Calculated properties

| crystal | symmetry | case | experimental value | functional | volume [Å³ per atom] |
|---|---|---|---|---|---|
| Ga1 In2 N4 Sc1 | R-3m | - | - | PBEsol | 11.4 |
| Ga1 P1 | - | - | volume = 20.24 Å³/atom (diffraction) | PET-OMat-S+D3(BJ) (machine-learned potential) | 20.2 |
| C2 Ge1 Pb4 Sn1 | P3m1 | 1 + 1 superlattice | - | LDA | 24.6 |
| wurtzite ZnO | P63mc | - | volume = 11.80 Å³/atom (diffraction) | rigid-ion Morse (force field) | 11.6 |
| cubic LaAlO3 | Pm-3m | - | volume = 11.08 Å³/atom (diffraction) | MACE-MPA-0 (machine-learned potential) | 11.1 |
| Fe1 Ni2 Pd1 | P4/mmm | - | - | MACE-MPA-0 (machine-learned potential) | 12.5 |
| InGaAlAs2Sb | Pmn21 | 2 + 2 superlattice | - | PET-OMat-S (machine-learned potential) | 27.7 |
| Pt1 Se1 Te1 | P3m1 | - | - | PBEsol | 21.8 |